GeO (Pca2$_1$), Br atom occupying an O lattice site, 1 in 16; LC-ωPBE; calculated widest gap near the Fermi level 5.550 eV; calculated gap between filled and empty levels 5.550 eV; net spin moment of the cell 1 μB; largest spin moment on one atom 0.121 μB
O$_6$PoPtSr (P312); HSE06; calculated widest gap near the Fermi level 2.548 eV; calculated gap between filled and empty levels 2.548 eV
La3SbO7 (Cmcm), neutral La vacancy (7-fold site), 44-atom cell; HISS (remark: doubtful); calculated widest gap near the Fermi level 2.941 eV
CrMg$_3$N$_4$ (Pmn2$_1$); GW (G0W0@r2SCAN); calculated widest gap near the Fermi level 3.497 eV; calculated gap between filled and empty levels 3.497 eV
PdPt$_3$S$_4$ (P4$_2$/m); HSE06; calculated widest gap near the Fermi level 1.220 eV; calculated gap between filled and empty levels 1.220 eV
LaS$_4$Tl$_2$Y (P2/m), neutral Tl antisite on the La site, 32-atom cell; PBEsol; calculated widest gap near the Fermi level 1.052 eV; calculated gap between filled and empty levels 0.000 eV
O$_6$ScY$_3$ (Cmc2$_1$), Al atom occupying a Sc lattice site, 1 in 4; HSE06; calculated widest gap near the Fermi level 5.824 eV; calculated gap between filled and empty levels 5.824 eV
alpha-PbO2 (Pbcn), H substituting for O, 1 in 16; PBEsol+D3(BJ); calculated widest gap near the Fermi level 0.223 eV; calculated gap between filled and empty levels 0.000 eV; vs measured: undoped PbO2 (β, P42/mnm): optical gap = 1.7 eV
Mo$_2$O$_8$Zr (P$\bar{3}$m1); HSE03; calculated widest gap near the Fermi level 4.466 eV; calculated gap between filled and empty levels 4.466 eV
H2CuSeO5 (P-1), S substituting for O (site 5 of 5), 1 in 20; DD-r2SCANH (remark: doubtful); calculated widest gap near the Fermi level 4.192 eV
O$_2$Ta (I4$_1$/a); r2SCANh; calculated widest gap near the Fermi level 2.203 eV; calculated gap between filled and empty levels 1.079 eV; vs measured: O2Ta (P42/mnm): band gap = 0.3 eV (film, spectroscopic ellipsometry)
Al$_6$AsIn$_2$Sb$_7$ (P3m1), S atom occupying a Sb lattice site (site 6 of 7), 1 in 28; r²SCAN (remark: doubtful: the moment doesn't fit the electron count, so bands are partly filled on this k-mesh); calculated widest gap near the Fermi level 0.210 eV; calculated gap between filled and empty levels 0.000 eV